Computed values

compound & space group & case & theory & remark & result & lab value \\
\hline
CdSeO$_{3}$ & Pnma, No. 62 & (010) plane strained biaxially by +2.4%, remaining dimensions unchanged & DFT (PBE) & - & strain energy 7.533 meV atom⁻¹; average of the two in-plane principal stresses (tension taken as positive) 3.187 GPa & - \\
SnO & Cmc21 & at 6 GPa & rev-vdW-DF2 & - & hole effective mass (harmonic mean over directions) 0.893 m0 & - \\
Ni$_{2}$Fe$_{3}$ & Immm, No. 71 & - & DFT (PBE) & - & ρ$_{calc}$ 8.280 g/cm³; mean nearest-neighbour distance 2.516 angstrom; cell length a 2.518 angstrom; b 3.548 angstrom; length of lattice vector c 12.79 angstrom; mean distance d$_{avg}$ of the 8 nearest atoms from the Ni site 2.517 angstrom & - \\
ZrHfSiO6 & P2221 & P2221 order with 100% unlike pairs & DFT (PBEsol) & - & CBM effective mass 0.60 m0 & - \\
CaMgCl$_{4}$ & C2/m, No. 12 & uniaxial strain ε = -1% along [010] & PBE+D3 & - & calculated electronic band gap 4.68 eV & - \\
C40 VSi2 & P6422 & -4.5% biaxial strain in the (10-10) plane & RPBE & - & calculated electronic band gap 0.00 eV & unstrained VSi2 (P6222): band gap = 0 eV (a metal, no gap) \\
In$_{2}$Al$_{3}$BN$_{6}$ & Cm, No. 8 & - & PET-MAD-S 1.6 (machine-learned potential) & - & lowest zone-center optical phonon frequency (negative if imaginary) -309.1 cm-1 & - \\
ordered Cd$_{0.2}$Zn$_{0.8}$O & R3m, No. 160 & with the lattice vectors of MgZn$_{4}$O$_{5}$ & DFT (PBEsol) & doubtful: the gap is so narrow that the bands may be crossed or inverted & calculated electronic band gap 0.08 eV & - \\
smithsonite (ZnCO$_{3}$) & - & under biaxial strain of +0.8% in the (0001) plane & r2SCAN meta-GGA & - & low-frequency dielectric constant 10.0 & unstrained ZnCO3 (R-3c): static permittivity = 9.58 (powder, coaxial line at 900 MHz) \\
NbC & P6$_{3}$mc, No. 186 & - & DFT (PBEsol) & - & DOS within ~0.4 eV of E$_{F}$ 0.516 states/eV per atom & - \\
NaInS$_{2}$ & R$\bar{3}$m, No. 166 & (0001) plane strained biaxially by +3%, remaining dimensions unchanged & HSE06@PBE & - & calculated electronic band gap 2.65 eV & unstrained NaInS2 (R-3m): band gap = 2.3 eV \\
ordered GaP$_{0.5}$As$_{0.5}$ & P3m1, No. 156 & - & GW (G0W0@PBEsol) & - & calculated electronic band gap 1.52 eV & GaP0.5As0.5 (alloy, F-43m): band gap = 2.0 eV (300 K) \\
beta-quartz SiO$_{2}$ & - & uniaxial strain ε = +2% along [0001] & rigid-ion Morse (force field) & - & strain energy 1.837 meV atom⁻¹; uniaxial tensile stress (negative in compression) 2.182 GPa & - \\
trigonal Te & P3221 & - & r2SCAN+rVV10 & - & volume per atom 34.3 Å^3/atom & volume = 33.77 Å³/atom (diffraction) \\
SrFe$_{2}$P$_{4}$O$_{14}$ & P$\bar{1}$, No. 2 & under biaxial strain of +1.5% in the (001) plane & DFT (PBEsol) & not the ground state; doubtful & CBM effective mass 6.67 m0 & - \\
CaCrCl$_{5}$ & C2/c, No. 15 & - & DFT (PBE) & - & net magnetic moment μ 0.43 Bohr magnetons per atom & - \\
ordered In$_{0.5}$Ga$_{0.5}$N & P3m1, No. 156 & under biaxial strain of +1% in the (0001) plane & DFT (PBEsol) & - & strain energy 2.323 meV atom⁻¹; average of the two in-plane principal stresses (tension taken as positive) 2.883 GPa & - \\
Cs$_{2}$VPbI$_{6}$ & Fm$\bar{3}$m, No. 225 & - & LAK & - & net magnetic moment μ 0.30 Bohr magnetons per atom & - \\
H$_{3}$Cu$_{2}$O$_{3}$Br & R$\bar{3}$m, No. 166 & - & r2SCAN meta-GGA & doubtful & mean distance d$_{avg}$ of the 3 nearest atoms from the Br site 2.159 angstrom & - \\
ZrTi$_{5}$N$_{6}$ & C2/m, No. 12 & - & PET-OMAD-S (machine-learned potential) & - & volume per atom 9.7 Å^3/atom & - \\
Nb$_{3}$MoRu$_{5}$Co$_{3}$ & Pmm2, No. 25 & - & DFT (PBE) & - & formation enthalpy -0.10 eV per atom & - \\
Fe$_{7}$Pt & Cmmm, No. 65 & - & EAM (force field) & - & lowest zone-center optical phonon frequency (negative if imaginary) 40.02 cm-1 & - \\
CdMgHg$_{2}$STe$_{3}$ & Pmm2, No. 25 & - & DFT (PBE) & - & ρ$_{calc}$ 5.996 g/cm³; mean nearest-neighbour distance 2.717 angstrom & - \\
ordered Sn$_{0.375}$Si$_{0.625}$ & R3m, No. 160 & - & WC & - & calculated electronic band gap 0.00 eV & - \\